Calculated properties

ordered W₀.₅Mo₀.₅Pt (P4/mmm); r²SCAN; formation energy: -0.22 eV atom⁻¹
ZnCu₃Sc₂Mg₂ (P4̄m2); PET-OMat-S (machine-learned potential); formation energy: -0.23 eV atom⁻¹
Zr₃HfSc (Cm), +2.4% (001) biaxial strain; optB86b-vdW; average volume per atom: 23.0 A^3/atom
GaCuNi₂ (I4̄m2); PBEsol; bulk resistivity at room temperature: 6.7 micro-ohm cm
tellurium (Te) (R3̄), 1 GPa; PET-OMAD-S (machine-learned potential); average volume per atom: 31.5 A^3/atom [lab value: Te (P3121) at ambient pressure: volume = 33.99 Å³/atom (diffraction)]
KAgPo (P4/nmm); r²SCAN; average volume per atom: 32.8 A^3/atom
Cu₆S₂Se (I4/mmm); PET-OMat-S (machine-learned potential) (remark: without LO-TO splitting); maximum zone-center phonon frequency (no LO-TO splitting): 250 cm⁻¹
IrRh3 (P4/mmm); RPA@r²SCAN; formation energy: 0.01 eV atom⁻¹
CuAl2AsSe2 (I-4m2); r²SCAN; formation energy: -0.70 eV atom⁻¹
MgBe2HgTe4 (P-42m); r²SCAN; density ρ: 5.550 g/cm³; mean nearest-neighbour distance: 2.572 Å; cell parameter a: 5.983 Å; unit cell dimension c: 6.297 Å; Be–neighbour distance averaged over the 4 closest atoms: 2.499 Å; Mg–neighbour distance averaged over the 4 closest atoms: 2.762 Å
ordered Hg₀.₂₅Zn₀.₇₅S₀.₂₅Se₀.₇₅ (P3m1); r²SCAN; formation energy: -0.69 eV atom⁻¹
Co₄Rh (I4/m); LDA; D(E) averaged from about 0.4 eV below to about 0.4 eV above EF: 1.525 states/eV per atom; spin polarisation of the electronic states near the Fermi level: -27.84 %; largest local magnetic moment (spin contribution): 1.651 μB
iridium(IV) oxide (IrO₂) (P4₂/mnm), -2.4% (110) biaxial strain; rev-vdW-DF2; D(E) averaged from about 0.2 eV below to about 0.2 eV above EF: 0.461 states/eV per atom
TiRh2Al3 (P4/mmm), -0.75% biaxial strain in the (001) plane; PBEsol (remark: without LO-TO splitting); maximum zone-center phonon frequency (no LO-TO splitting): 391 cm⁻¹
ordered Cs₀.₅K₁.₅AuAs (Pm); TASK; calculated smallest direct gap: 1.792 eV
Cu₂NiMn (I4/mmm); HISS (remark: without LO-TO splitting); maximum zone-center phonon frequency (no LO-TO splitting): 259 cm⁻¹